DFT results

## Be3ZnSTeSe2(010) surface (Cm), 11.4 Å thin film
HSE06@PBE results
calculated minimum direct band gap: 2.494 eV

## 4H-SnS2
HSE06@PBE results
calculated minimum direct band gap: 2.212 eV
expt.: SnS2 (P-3m1): smallest direct gap = 2.88 eV (optical measurement)

## ZrTi2SnS8 (P2), two-dimensional structure, 2-layer slab
HSE06 results
remark: doubtful: the cells may differ in a second way, such as a distortion that only some of them made, so their differences needn't come from the stated change
calculated minimum direct band gap: 1.271 eV

## NaBiF6(001) surface (Fm-3m), 4.3 Å thin film
HSE06@PBE results
calculated minimum direct band gap: 5.593 eV

## BiSb3Se2Te4 (Cm), two-dimensional structure, 2-layer slab
HSE06 results
calculated minimum direct band gap: 0.712 eV

## AlSb, thin (110)-oriented layer, approx. thickness 9 Å, As instead of the outermost Sb
HSE06@PBE results
calculated minimum direct band gap: 1.571 eV

## ordered W0.5Mo0.5O2 (Cm), two-dimensional structure, 2-layer slab
PBE results
calculated minimum direct band gap: 1.583 eV

## ordered BiSbSe1.5Te1.5 (Cm)
PBE+D3(BJ) results
calculated minimum direct band gap: 0.233 eV

## SnSb2Te4 (R-3m)
vdW-DF2 results
calculated minimum direct band gap: 0.199 eV

## quartz (SiO2) (P3_121), (0001) facet, 9.1 Å thin film
HSE06@PBE results
calculated minimum direct band gap: 5.702 eV
expt.: bulk SiO2 (P42/mnm): optical gap = 8.75 eV (single crystal, 290 K, optical absorption threshold)

## ordered Ga0.8Al0.2P(010) surface (Imm2), 9.7 Å thin film
LDA results
calculated minimum direct band gap: 1.465 eV

## ZrSiC2(10-10) surface (P6_3mc), 5.7 Å thin film
PBEsol results
remark: doubtful: the gap is so narrow that the bands may be crossed or inverted
calculated minimum direct band gap: 0.317 eV

## Si2N2O, thin (110)-oriented layer, ~14 Å thick
HSE06@PBE results
calculated minimum direct band gap: 5.477 eV

## MgZnSe2 (P63mc), (10-10) surface, 10.8 Å film
PBE0@PBE results
calculated minimum direct band gap: 3.421 eV

## KAgTe (P4/nmm)
HSE06 results
calculated minimum direct band gap: 1.632 eV

## wurtzite ZnTe (P6_3mc)
HSE06@PBE results
calculated minimum direct band gap: 2.273 eV
expt.: ZnTe (P63mc): band gap = 2.3 eV (nanostructure, micro-photoluminescence of single nanowires at room temperature)

## GeSe2 (I-42d)
HSEsol results
calculated minimum direct band gap: 2.508 eV
expt.: GeSe2 (P21/c): band gap = 2.5 eV (crystalline)

## ordered AlP0.5As0.5(11-20) surface (R3m), 7.9 Å thin film
HSE06 results
calculated minimum direct band gap: 2.253 eV

## ordered Sn0.5Si0.5C(11-20) surface (R3m), 10.0 Å thin film
HSE06@PBE results
calculated minimum direct band gap: 1.319 eV

## AgSbBr4 (P2/m), two-dimensional structure, 3-layer slab
SCAN results
calculated minimum direct band gap: 1.583 eV

## In2AlAs2Sb (P3m1), (11-20) surface, 4.3 Å film
PBE results
calculated minimum direct band gap: 1.616 eV

## rutile GeO2(100) surface, 8.9 Å thin film
PBE0@PBE results
calculated minimum direct band gap: 4.801 eV
expt.: bulk GeO2 (rutile, P42/mnm): band gap = 4.6 eV

## BN (P-6m2), two-dimensional structure, 5-layer slab
r²SCAN results
calculated minimum direct band gap: 5.159 eV
expt.: BN (hexagonal (h-BN), P63/mmc): smallest direct gap = 6.45 eV (film, doped, 300 K, photocurrent excitation spectroscopy)

## ordered GaSe0.75S0.25 (Cm)
HSE06@PBE results
calculated minimum direct band gap: 1.897 eV